First-principles data

Within TASK, a sheet of Sb2SSe2 (R3m) (1 ML) is found to have a computed bandgap energy of 1.35 eV. Experimentally, Sb2SSe2 (alloy, Pnma) has a band gap of 1.25 eV (nanostructure, optical absorption).